Crystal & Symmetry & System & expt. & Method & Remark & Result \\
\hline
A15 AuTa$_{3}$ & - & biaxial ε$_{∥}$ = +0.75%, (001) plane & - & PET-OMat-S (machine-learned potential) & - & total energy per atom referenced to zero strain 2.213 meV per atom; mean in-plane stress (negative in compression) 2.566 GPa \\
VSnSe4 & P-3m1 & - & - & PBE+D3(BJ) & - & a-axis lattice constant 3.650 Å; lattice parameter c 11.64 Å; mass density 6.004 g/cm³; ⟨d$_{NN}$⟩ 2.613 Å \\
Ga$_{2}$Ge$_{2}$Se$_{5}$ & P$\bar{3}$m1 & - & - & LDA & - & ΔE$_{f}$ -0.36 eV/atom \\
nickel disilicide & Fm$\bar{3}$m & -3% [001] uniaxial strain & - & GFN1-xTB (tight binding) & without LO-TO splitting & maximum zone-center phonon frequency (no LO-TO splitting) 237 cm^-1 \\
quartz (silicon(IV) oxide) & P3$_{2}$21 & biaxial ε$_{∥}$ = -1.5%, (0001) plane & unstrained SiO2 (P3221): volume 12.56 Å³/atom (diffraction) & non-SCC DFTB (tight binding) & - & volume 11.9 Å³/atom \\
rock-salt barium monosulfide & Fm$\bar{3}$m & +2% [110] uniaxial strain & unstrained BaS (rock salt, Fm-3m): band gap 3.78 eV (indirect) & B3LYP & - & calculated bandgap energy 3.57 eV \\
ordered Hf$_{0.25}$Ti$_{0.75}$Si & Pm & - & - & PBEsol & - & density of states N(E) averaged over approximately E$_{F}$ ± 0.2 eV 0.300 states/eV per atom \\
Ba$_{6}$O$_{2}$PbSn & Fm$\bar{3}$m & - & - & PBE & - & mass density 5.775 g/cm³; Ba-site bond length averaged over the 2 nearest neighbours 2.769 Å \\